DFT results

[HSE06] trigonal ScZr2N3 (space group #164): DOS within ~0.2 eV of E_F = 0.222 states/eV per atom
[r²SCAN] tetragonal BaRuIrGe2 (space group #119): 300 K lattice-scattering resistivity in the basal plane = 34.66 uOhm cm, c-axis ρ_e-ph at 300 K = 15.31 uOhm cm, electron-phonon coupling constant λ = 0.257, electronic MFP λ_e (T = 300 K) = 9.399 nm
[MACE-MPA-0 (machine-learned potential)] trigonal RbScGeCl6 (space group #149), -0.75% isotropic strain within the (10-10) plane: frequency of the lowest Γ-point optical mode (negative values denote imaginary frequencies) = -25.69 cm-1
[r²SCAN] hexagonal Rb2AgAuS2 (space group #187): V/N = 26.9 Å3/atom
[HSE06] trigonal B2Al4P5As (space group #156): V/N = 17.9 Å3/atom
[PBEsol] Ti4As5 (space group I4/m) (remark: without LO-TO splitting): highest-frequency Γ mode without LO–TO splitting = 292 cm-1
[revTPSS] trigonal GeSn2 (space group #156), +4.5% strain along [0001], no Poisson relaxation: DOS within ~0.4 eV of E_F = 0.167 states/eV per atom
[TM] orthorhombic HfTaW4 (space group #65): formation energy from the elements = -0.04 eV per atom
[r²SCAN] tetragonal CsCo2P2 (space group #139), under uniaxial strain of +1.6% in the [001] direction: V/N = 19.9 Å3/atom
[SevenNet-0 (machine-learned potential)] CoRuAu2 (space group I-4m2) (remark: doubtful: it relaxed to a cell whose proportions differ from the given one's by over 8%): V/N = 15.4 Å3/atom
[r²SCAN] Al3BN2P2 (space group P-4m2) (remark: doubtful): κ_ph ∥ c at 300 K = 70.45 W m-1 K-1
[SevenNet-l3i5 (machine-learned potential)] rhombohedral Hf3Ge3N8 (space group #166): compression modulus = 184 GPa
[LDA] tetragonal Pd2AgGa (space group #123): calculated bandgap = 0.00 eV
[HISS] zinc-blende AlAs (space group F-43m), -0.75% biaxial strain in the (110) plane: calculated bandgap = 2.30 eV [measured: unstrained AlAs (cubic, F-43m): band gap = 2.16 eV (indirect)]
[LDA] B1 scandium monoselenide, -2% isotropic strain within the (001) plane: DOS within ~0.2 eV of E_F = 0.545 states/eV per atom, mean carrier speed at the Fermi energy = 7.003 10⁵ m/s, elastic strain energy = 14.37 meV per atom, average of the two in-plane principal stresses (tension taken as positive) = -6.170 GPa
[r²SCAN] cubic Ti3Sb (space group #221): calculated bandgap = 0.00 eV [measured: Ti3Sb (Pm-3n): band gap = 0 eV (a metal, no gap)]
[PBEsol] tetragonal Rb2MoH4Br2 (space group #139) (remark: doubtful: two programs disagree under PBEsol): largest local spin magnetic moment μ_spin = 1.050 μB
[LDA] tetragonal TaMo2 (space group #129): calculated bandgap = 0.00 eV
[r2SCAN+D3(BJ)] 2H-tantalum disulfide, +3% isotropic strain within the (0001) plane (remark: without LO-TO splitting): highest-frequency Γ mode without LO–TO splitting = 399 cm-1 [measured: unstrained TaS2 (2H, P63/mmc): highest zone-centre phonon = 404 cm⁻¹ (single crystal, 300 K, Raman spectroscopy)]
[CHGNet 0.3.0+D3(BJ) (machine-learned potential)] monoclinic In3Ga3Sb2P4 (space group #8), +0.8% isotropic strain within the (001) plane (remark: without LO-TO splitting): highest-frequency Γ mode without LO–TO splitting = 276 cm-1
[AM05] tetragonal MgCd3Zr4Zn4 (space group #107): DOS within ~0.4 eV of E_F = 0.549 states/eV per atom
[LDA] trigonal AuPt2 (space group #164): formation energy from the elements = 0.04 eV per atom
[SevenNet-l3i5 (machine-learned potential)] tetragonal InNi2Ga (space group #123) (remark: without LO-TO splitting): highest-frequency Γ mode without LO–TO splitting = 193 cm-1
[r²SCAN] trigonal Hf2SnSe4Te2 (space group #156) (remark: doubtful: it includes the strain energy of another functional's geometry): formation energy from the elements = -1.01 eV per atom